compound & symmetry & theory & volume per atom [Å³/atom] & expt. \\
\hline
rock-salt PbSe & #225 & LDA & 27.7 & volume = 28.45 Å³/atom (120 K, diffraction) \\
trigonal Sc$_2$C & #164 & PBEsol & 17.5 & - \\